At the PBEsol level, substitutional zinc on the iron site in NiCo2Fe (P4/mmm, No. 123) (25% Zn substitution) shows a lattice constant a of 3.467 Å, a lattice constant c of 3.544 Å, a mean distance from the doped site to its 12 nearest neighbours of 2.488 Å and a change in volume per atom of 0.693 %. According to PBEsol, substitutional tungsten on the hafnium site (site 2 of 3) in ZrHf5 (P-6m2, No. 187) (1 out of 20) has a lattice constant a of 3.141 Å, a lattice constant c of 15.05 Å, a mean distance from the doped site to its 12 nearest neighbours of 3.082 Å and a change in volume per atom of -1.446 %. At the PBEsol level, IrNiSi2 (Pmm2) shows a lattice constant a of 2.903 Å, a lattice constant b of 3.468 Å, a lattice constant c of 4.929 Å, a density of 10.27 g/cm³, a mean distance to the nearest neighbour of 2.357 Å and a shortest distance between two atoms of 2.297 Å. According to PBE, GeBi2S2Te2 (R-3m) has a lattice constant a of 4.126 Å, a lattice constant c of 39.37 Å, a density of 6.949 g/cm³, a mean distance to the nearest neighbour of 2.910 Å and a shortest distance between two atoms of 2.750 Å. At the LDA level, NbHfN2 (P-3m1, No. 164) shows a lattice constant a of 3.019 Å and a lattice constant c of 10.83 Å. In experiments on BaSnO3 (Pm-3m), a = 4.117 Å (cubic) and the density is 7.24 g/cm³. At the PBE level, cubic BaSnO3 (Pm-3m) shows a lattice constant a of 4.175 Å, a density of 6.940 g/cm³, a mean distance to the nearest neighbour of 2.260 Å and a mean distance from Ba to its 12 nearest neighbours of 2.952 Å. At the PBE level, yttrium oxyselenide (P-3m1, No. 164) shows a lattice constant a of 3.845 Å, a lattice constant c of 6.835 Å, a density of 5.480 g/cm³, a mean distance to the nearest neighbour of 2.426 Å and a shortest distance between two atoms of 2.287 Å. In experiments on GaS (R-3m), a = 3.605, c = 23.45 Å (3-layer polytype, powder X-ray diffraction). In experiments on GaS (hexagonal, P63/mmc), the density is 3.75 g/cm³. At the PBE+D3(BJ) level, GaS (R-3m) shows a lattice constant a of 3.616 Å, a lattice constant c of 23.08 Å, a density of 3.880 g/cm³, a mean distance to the nearest neighbour of 2.358 Å and a mean spacing of the layers of 7.692 Å. At the LDA level, ordered Hf0.5Zr0.5NiSn (R3m, No. 160) shows a lattice constant a of 4.244 Å and a lattice constant c of 20.80 Å. According to PBE, substitutional aluminum on the tin site in SnHfSi2O8 (I-4m2, No. 119) (1 out of 4) has a lattice constant a of 6.556 Å, a lattice constant c of 6.076 Å, a mean distance from the doped site to its 8 nearest neighbours of 2.197 Å and a change in volume per atom of -1.227 %. At the PBEsol level, Si substituting for As (site 4 of 4) in Ga5BAs6 (Pmm2) (1 in 12) shows a lattice constant a of 3.871 Å, a lattice constant b of 11.78 Å, a lattice constant c of 5.571 Å, a mean distance from the doped site to its 4 nearest neighbours of 2.386 Å and a change in volume per atom of -0.373 %. According to PBEsol, substitutional silicon on the phosphorus site in palladium diphosphide (C2/c, No. 15) (6.25% Si substitution) has a lattice constant a of 6.774 Å, a lattice constant b of 5.877 Å, a lattice constant c of 5.881 Å, a mean distance from the doped site to its 4 nearest neighbours of 2.309 Å and a change in volume per atom of -0.121 %.